PET-OMat-S (machine-learned potential) run on delafossite CuInO2 (R-3m), neutral Cu interstitial, under -2% of biaxial strain in the (0001) plane, 28-atom cell, from the pure elements finished: formation energy = 2.1 eV
HSE06@PBE run on rock-salt caesium iodide finished: calculated smallest direct gap = 4.934 eV [experiment: CsI (Pm-3m): band gap = 6.37 eV]
PBE run on half-Heusler GdPtBi, neutral bismuth interstitial, supercell of 24 atoms finished: calculated gap between filled and empty levels = 0.000 eV
AM05 run on InGa3As4 (P-43m), Cd substituting for Ga, 1 in 12 finished: calculated gap between filled and empty levels = 0.000 eV
PBE run on antiferrodistortive strontium titanium trioxide finished: lattice constant a = 5.558 Å, lattice constant c = 7.898 Å, density = 4.996 g/cm³, mean distance to the nearest neighbour = 2.111 Å, mean distance from Sr to its 12 nearest neighbours = 2.785 Å [experiment: a = 5.511, c = 7.796 Å (diffraction); SrTiO3 (Pm-3m): density = 5.13 g/cm³ (specific gravity)]
PBE+rVV10L run on AlN (aluminium nitride), (101̄0) surface plane, 10.8 Å thick layer finished: ionization potential = 5.7 eV [experiment: AlN (P63mc): ionisation energy = 9.5 eV (air-exposed epitaxial film, unchanged after sputter and anneal, synchrotron ARUPS)]
PBE run on C2 Si1 Ta1 (P6₃mc, no. 186), phosphorus atom occupying a carbon lattice site (next to 4 Ta), 1 out of 24 finished: density of states within about 0.4 eV of the Fermi level = 0.285 states/eV per atom
PBEsol run on Al2 Ga1 N3 (Immm, no. 71), neutral hydrogen interstitial defect, vs. pure elements, 30 atoms/cell (remark: doubtful: it includes the strain energy of another functional's geometry) finished: formation energy = 3.3 eV
WC run on C3 Ta2 Ti1(101̄0) surface (P3̄m1, no. 164), 10.8 Å thick layer finished: calculated band gap = 0.0 eV
PBEsol run on 3C-SiC (F-43m), (110) surface, 6.2 Å film, hydrogen-capped finished: surface energy relative to the bulk and H2 molecules = -0.059 J/m²
PBEsol run on Al1 As1 Au1 Br1 (Cc, no. 9), silicon atom occupying an aluminum lattice site, 1 out of 8 finished: substitution energy = 1.9 eV
PBEsol run on diaspore (HAlO₂), (010) surface plane, 7.1 Å thick layer finished: distance between the film's outermost nuclei = 6.207 Å, shortest distance between two atoms = 1.018 Å
r2SCAN run on Ge1 O8 Si2 Sn1 (C2, no. 5) (remark: doubtful: it includes the strain energy of another functional's geometry) finished: energy of mixing from SiGeO4 and SnSiO4 in the C2221 structure = 0.773 meV/atom
r2SCAN run on CrB₄ (chromium tetraboride) (Immm, no. 71), (110) surface plane, 9.7 Å thick layer (remark: doubtful) finished: work function = 5.3 eV
MACE-MPA-0 (machine-learned potential) run on NbCoPb (F-43m), (110) surface, 8.5 Å film finished: surface energy = 1.5 J/m²
HSE06@PBE run on Mo2 Se3 Te5 W2, two-dimensional (2D) nanosheet finished: calculated band gap = 1.7 eV
revPBE run on K2 Pt1 Si2(112̄0) surface (P3̄m1, no. 164), 11.5 Å thick layer finished: ionization potential = 3.3 eV
PBE run on Ru2 Ta1 V1(110) surface (P4/mmm, no. 123), 6.2 Å thick layer finished: work function = 4.4 eV
PET-OMat-S (machine-learned potential) run on Hf2 O8 Sn1 Zr1 (Pmmm, no. 47), niobium atom occupying a hafnium lattice site (site 1 of 2), 1 out of 4 finished: substitution energy = 3.5 eV
MACE-MPA-0+D3(BJ) (machine-learned potential) run on Li1 Na1 Nb1 O6 Ta1 (R3, no. 146), neutral sodium vacancy, vs. pure elements, 40 atoms/cell finished: formation energy = 3.7 eV
PBEsol run on In1 N2 Sc1, film with its surfaces parallel to the (112̄0) planes, approximately 8 Å thick, {110} in cubic notation, with arsenic replacing the outermost nitrogen finished: calculated band gap = 0.0 eV
LDA run on Cu (Fm-3m), (001) surface, 10.7 Å film finished: surface energy = 2.0 J/m² [experiment: Cu (Fm-3m): mean surface energy = 1.75 J/m² (in ultra high vacuum or helium)]
r2SCAN+D3(BJ) run on K8 P5 Sb1 (Amm2, no. 38) (remark: doubtful: it includes the strain energy of another functional's geometry) finished: energy of mixing from K4Sb3 and K4P3 in the Cmcm structure = 24.48 meV/atom
r2SCAN run on D023 ZrAl3 (I4/mmm), (100) surface, 10.0 Å film finished: work function = 4.3 eV [experiment: ZrAl3 (phase not stated): work function = 3.31 eV (1400 K, approximate)]
PBE+D3(BJ) run on 4H(b)-tantalum(IV) selenide, two-dimensional (2D) nanosheet, thickness of 2 layers finished: density of states within about 0.2 eV of the Fermi level = 0.674 states/eV per atom
PET-OMat-S (machine-learned potential) run on Ca1 Cu1 Mg1 S3 (P6̄2m, no. 189) finished: formation energy = -1.0 eV per atom
r2SCAN run on ReO3-type tungstia, neutral oxygen vacancy, supercell of 32 atoms (remark: doubtful: the moment doesn't fit the electron count, so bands are partly filled on this k-mesh) finished: net spin moment of the cell = 0.665 μB, largest spin moment on one atom = 0.147 μB
LDA run on Cd4Zn2SSe5 (P3m1), Mg substituting for Zn (site 2 of 2), 1 in 6 (remark: doubtful: it includes the strain energy of another functional's geometry) finished: substitution energy = -1.5 eV
PBE run on Ge1 Si1 W1, film with its surfaces parallel to the (010) planes, ~8 Å thick ({001} of the parent tetragonal lattice), outermost Ge replaced by C finished: work function = 4.7 eV
r2SCAN+rVV10 run on GeSe₂ (germanium(IV) selenide) (P3̄m1, no. 164) finished: density of states within about 0.4 eV of the Fermi level = 0.191 states/eV per atom
EAM (force field) run on Pd3 Pt2 (C2/m, no. 12) finished: shear modulus (Hill average) = 64.17 GPa, Young's modulus (Hill average) = 178.0 GPa, highest zone-centre vibration of the computed cell = 201.3 cm⁻¹, Poisson's ratio (Hill average) = 0.387, longitudinal speed of sound in a polycrystal = 4.657 km/s, transverse speed of sound in a polycrystal = 1.999 km/s
PET-OMat-S+D3(BJ) (machine-learned potential) run on Mo1 S2 Se2 W1 (P3m1, no. 156), bismuth atom occupying a selenium lattice site (site 1 of 4), 1 out of 12 finished: substitution energy = 1.8 eV